Computed values

Hf2Cu2Ga [P4/mbm], point defect Sn_Ga, sublattice concentration 1/6; r2SCAN; lattice parameter along the a axis 6.558 angstrom; unit cell dimension c 3.857 angstrom; average distance from the impurity site to the 4 nearest atoms 2.634 angstrom; relative change in volume per atom 1.172 %
monoclinic indium orthoniobate; r2SCAN; lattice parameter along the a axis 4.858 angstrom; lattice parameter b 5.798 angstrom; unit cell dimension c 5.154 angstrom [measured: a = 4.836, b = 5.771, c = 5.144 Å (powder X-ray diffraction, on the paper's own axes)]
AgCuO2 [P63/mmc]; r2SCAN; lattice parameter along the a axis 2.961 angstrom; unit cell dimension c 12.31 angstrom
Ti3Mn8Ga [P3m1]; r2SCAN; lattice parameter along the a axis 4.678 angstrom; unit cell dimension c 7.715 angstrom